Q: What does DFT-PBEsol give for HfZr3O8 in R-3m?
A: The theoretical energy band gap is 3.36 eV.

Q: What does rSCAN give for FePtPd$_{2}$ in Fm-3m?
A: The theoretical energy band gap is 0.00 eV.

Task: estimate the HSE03 result for SnSi$_{5}$ in P2$_{1}$/m (under biaxial strain of +1% in the (001) plane).
Answer: theoretical energy band gap 0.71 eV

Task: estimate the hybrid DFT (HSE06) result for rock-salt YN.
Answer: theoretical energy band gap 1.13 eV
Experimentally, it has a band gap of 1.5 eV.

Q: What does DFT-PBE give for Ag$_{2}$CuNbO$_{4}$ in P-6m2?
A: The theoretical energy band gap is 0.00 eV.

Task: estimate the HSE06@PBE result for Ga8Te3Se3S2 in Cm (+4.5% uniaxial strain along [010]).
Answer: theoretical energy band gap 0.87 eV

Q: What does HSE06@PBE give for alpha-Si$_{3}$N$_{4}$ (under biaxial strain of +1.5% in the (0001) plane)?
A: The theoretical energy band gap is 5.83 eV.
In experiments on unstrained Si3N4 (P31c), the optical gap is 5.6 eV (powder, diffuse reflectance edge).

Task: estimate the DFT-PBE result for WZ AlAs.
Answer: theoretical energy band gap 1.71 eV
In the lab, AlAs (F-43m) shows a band gap of 2.17 eV (300 K).